Calculated properties

α-Ga2O3 ([0001] axis strained uniaxially by -2%) was studied in AM05, where its CBM effective mass equals 0.23 m0. Experiment gives Ga2O3 (alpha (corundum, rhombohedral), R-3c) an electron mass of 0.297 m_e (film, in the basal plane, infrared ellipsometry).
Within r²SCAN, In2GaAlO6 (space group #8) is found to have a CBM effective mass of 0.25 m0.
Mo4SSe7 (space group Cm) (+1.6% uniaxial strain along [010]) was studied in GFN1-xTB (tight binding) (remark: doubtful: it relaxed to a cell whose proportions differ from the given one's by over 8%), where its CBM effective mass equals 0.99 m0.
Na2Mg2CS (space group P4mm) (+1.5% biaxial strain in the (001) plane) was studied in GGA-PBEsol, where its CBM effective mass equals 0.17 m0.
Within GGA-PBEsol, RbScTi2O6 (space group #121) (under 2.5 GPa pressure) is found to have a CBM effective mass of 1.27 m0.
Within GGA-PBEsol, In5AlN6 (space group #157) (remark: doubtful: the gap is so narrow that the bands may be inverted) is found to have a CBM effective mass of 0.04 m0.
Within r²SCAN, thortveitite-type Y2Si2O7 (ε = +3% along [001], all other strain components zero) is found to have a CBM effective mass of 0.52 m0.
Within vdW-DF-C09, MgZn2O3 (space group #156) (ε_biax = +1.5% in the (0001) plane) is found to have a CBM effective mass of 0.21 m0.
Within GGA-PBE, AgNO3 (space group #160) is found to have a CBM effective mass of 0.95 m0.
SnHfSiO6 (space group #1) was studied in GGA-PBEsol, where its CBM effective mass equals 0.61 m0.
Within GLLB-SC, GeO2 (space group Pnma) is found to have a CBM effective mass of 0.43 m0.
Within GGA-PBEsol, Al3PAs2 (space group #44) (remark: doubtful) is found to have a CBM effective mass of 0.31 m0.
Within GGA-PBE, Li2BiSbO6 (space group #83) (under 12 GPa pressure) is found to have a CBM effective mass of 0.23 m0.
HfGeSi2O8 (space group #1) was studied in GGA-PBEsol, where its CBM effective mass equals 1.95 m0.
Within r²SCAN, wurtzite InP (space group #186) ([0001] axis strained uniaxially by +1.5%) is found to have a CBM effective mass of 0.08 m0. Experimentally, InP (P63mc) has an electron mass of 0.078 m_e (nanostructure, along c, magneto-photoluminescence up to 29 T).
ScInO3 (space group #8) was studied in r²SCAN, where its CBM effective mass equals 0.40 m0.
Within GGA-PBEsol, MgS (space group #186) (biaxially strained by +3% in the (0001) plane, cell otherwise fixed) is found to have a CBM effective mass of 0.25 m0.
Within GGA-PBEsol, MgGeO2 (space group #99) is found to have a CBM effective mass of 0.62 m0.
GeSi3 (space group Cm) (+1.5% uniaxial strain along [100]) was studied in DFT-LDA, where its CBM effective mass equals 0.28 m0.
Within DFT-LDA, SbBN2 (space group #164) (remark: doubtful) is found to have a CBM effective mass of 0.88 m0.
Within r²SCAN, yavapaiite-type BaSnP2O8 ([010] axis strained uniaxially by -4.5%) is found to have a CBM effective mass of 0.62 m0.
Pb2BiTaO6 (space group #25) (under 1.5 GPa pressure) was studied in GGA-PBE, where its CBM effective mass equals 0.56 m0.
Within GGA-PBEsol, Na2CO3 (space group #12) (ε_biax = +1.5% in the (001) plane) is found to have a CBM effective mass of 0.61 m0.
PbAl2HfO6 (space group P4/mmm) was studied in r²SCAN, where its CBM effective mass equals 0.56 m0.